First-principles data

PBEsol run on SrAu3Ga2 intermetallic (#191) finished: density of states N(E) averaged over approximately EF ± 0.2 eV = 0.439 states/eV per atom, G_VRH = 29.05 GPa, isotropic Young's modulus in the Voigt–Reuss–Hill (VRH) scheme = 78.69 GPa, elastic modulus C11 = 112.4 GPa, elastic modulus C12 = 63.48 GPa, elastic modulus C13 = 80.06 GPa
PBEsol run on MnAlSn (Pnma), -0.8% biaxial strain in the (001) plane finished: lowest zone-centre optic mode frequency (negative when imaginary) = 95.89 cm⁻¹
SCAN+rVV10 run on BAlAs2 (#25), +3% biaxial strain in (001), no Poisson relaxation finished: theoretical lowest direct bandgap = 0.586 eV
r2SCAN run on Al4PtNi intermetallic (#65) finished: lowest zone-centre optic mode frequency (negative when imaginary) = 92.90 cm⁻¹
PET-MAD-S 1.6 (machine-learned potential) run on zincblende mercuric selenide finished: V/N = 29.8 Å^3/atom [expt.: volume 28.07 Å³/atom (diffraction)]
AM05 run on calcium aluminum nitride Ca3AlN (#221) finished: density of states N(E) averaged over approximately EF ± 0.2 eV = 0.721 states/eV per atom
r2SCAN+D3(BJ) run on Bi2Sb2S2Te3Se (#8) finished: highest Gamma-point phonon wavenumber of the calculated cell = 226.8 cm⁻¹, excess enthalpy over a mechanical mixture of Cm BiSbSTe2 and Cm BiSbSSe2 = 15.67 meV per atom
r2SCAN+D3(BJ) run on In4TeSe2S (#6) finished: me* = 0.15 m0
MACE-MPA-0 (machine-learned potential) run on lithium cadmium indium selenide LiCdInSe3 (#8), +1.2% biaxial strain parallel to (001) finished: V/N = 28.3 Å^3/atom
PBEsol run on lithium magnesium zinc nitride Li2MgZnN2 (#160) finished: lowest zone-centre optic mode frequency (negative when imaginary) = 199.6 cm⁻¹, average κL at room temperature = 7.947 W/m·K, phonon thermal conductivity κph in the plane normal to c at room temperature = 7.824 W/m·K, c-axis lattice thermal conductivity at room temperature = 8.194 W/m·K, average κL at room temperature (isotopically pure) = 8.155 W/m·K, ⟨ε∞⟩ = 5.928
PET-OMat-S (machine-learned potential) run on HfZr3Zn2 (P4mm) (remark: without LO-TO splitting) finished: highest phonon wavenumber at q = 0 (without LO–TO splitting) = 187 cm⁻¹
M06-SX run on rubidium sodium cadmium sulfide RbNaCdS2 (#119) finished: theoretical VBM–CBM gap = 2.65 eV